rock-salt BaO: theory against experiment

Longitudinal speed of sound: calculated: SevenNet-0 (machine-learned potential) 4.378 km/s; MACE-MPA-0+D3(BJ) (machine-learned potential) 4.42 km/s; PET-OMat-S (machine-learned potential) 4.512 km/s; PET-OMat-S+D3(BJ) (machine-learned potential) 4.713 km/s; r²SCAN+rVV10 4.63 km/s; N12 4.51 km/s; DFT-LDA 4.736 km/s; GGA-PBEsol 4.571 km/s; WC 4.659 km/s; HSE06 hybrid DFT 4.568 km/s; GGA-PBE 4.453 km/s; r2SCAN meta-GGA 4.585 km/s; PBE+D3(BJ) 4.691 km/s; optPBE-vdW 4.521 km/s | expt.: 4.528 km/s (rock salt, 296 K, adiabatic, Hill average of single-crystal constants, ultrasonic pulse); 4.523 km/s (rock salt, 298 K, adiabatic, Hill average of single-crystal constants, ultrasonic pulse); 4.489 km/s (rock salt, 280 K, adiabatic, Hill average of single-crystal constants, ultrasonic pulse)
C11: calculated: PBE0 127 GPa; r2SCAN meta-GGA 132 GPa; BEEF-vdW 113 GPa; HSE06 hybrid DFT 126 GPa; GGA-PBE 116.4 GPa; revTPSS 129 GPa; rev-vdW-DF2 133 GPa; GGA-PBEsol 136.6 GPa; HSE06+D3 148 GPa; PBE+D3(BJ) 134.5 GPa; vdW-DF-cx 140 GPa; DFT-LDA 156 GPa; vdW-DF2 115 GPa; PET-OMat-S (machine-learned potential) 120.2 GPa | expt.: 126.1 GPa (experimental value quoted from Madelung's handbook); 126 GPa; 121 GPa (rocksalt); 122 GPa (cubic, single crystal, 298 K)